DFT results

Task: estimate the DFT-HSE06 result for hexagonal Mn3Ta2Si (P63/mmc).
Answer: theoretical energy band gap 0.00 eV

Task: estimate the DFT-HSE06 result for Sr5Ca (Pmmn).
Answer: theoretical energy band gap 0.00 eV

Task: estimate the rev-vdW-DF2 result for the trigonal GaCu4Pd7(10-10) surface (P-3m1) (3.7 Å thick).
Answer: theoretical energy band gap 0.00 eV

Q: What does rSCAN give for tetragonal ordered BeSe0.5Te0.5 (I-42d)?
A: The theoretical energy band gap is 2.60 eV.

Task: estimate the r²SCAN+D3(BJ) result for a sheet of γ-indium monoselenide (1L).
Answer: theoretical energy band gap 2.04 eV
When InSe (layered, R3m) is measured, the optical gap is 1.73 eV (few layers, 3 layers, 8 K, photoluminescence).

Task: estimate the DFT-PBEsol result for the tetragonal Zn2BeMgO4(100) surface (I-42m) (6.6 Å thick).
Answer: theoretical energy band gap 0.59 eV

Q: What does DFT-r2SCAN give for the monoclinic LaSeO3F(001) surface (P21/m) (20.1 Å thick)?
A: The theoretical energy band gap is 4.26 eV.

Task: estimate the rMS-RPBEl result for the tetragonal Pt8Nb(001) surface (I4/mmm) (7.8 Å thick).
Answer: theoretical energy band gap 0.00 eV

Task: estimate the evGW0@r²SCAN result for tetragonal calcium titanate (I4/mcm).
Answer: theoretical energy band gap 4.42 eV
As measured, CaTiO3 (Pnma) has a band gap of 3.6 eV (approximate).

Task: estimate the SOGGA result for a (110) film of ordered Rb0.2K0.8F (thickness ≈ 11 Å, indexed as {321} in the underlying cubic cell, Cs substituted for the outermost K).
Answer: theoretical energy band gap 4.22 eV

Q: What does DFT-r2SCAN give for orthorhombic CuBSe2 (Pna21)?
A: The theoretical energy band gap is 1.86 eV.

Task: estimate the r²SCAN+D3(BJ) result for a sheet of trigonal GaHgTeI (P3m1) (2-layer).
Answer: theoretical energy band gap 1.21 eV

Task: estimate the DFT-PBEsol result for hexagonal PtSe (P63/mmc).
Answer: theoretical energy band gap 0.00 eV

Task: estimate the DFT-HSE06 result for a (100) film of AuY (thickness ~11 Å, Pd replacing the outermost Au atoms).
Answer: theoretical energy band gap 0.00 eV

Q: What does DFT-HSE06 give for the tetragonal Mn4WNb5(110) surface (P4/mmm) (8.7 Å thick)?
A: The theoretical energy band gap is 0.00 eV.

Task: estimate the DFT-HSE06 result for the monoclinic Bi2Mg2Sr(100) surface (C2/m) (9.8 Å thick).
Answer: theoretical energy band gap 0.00 eV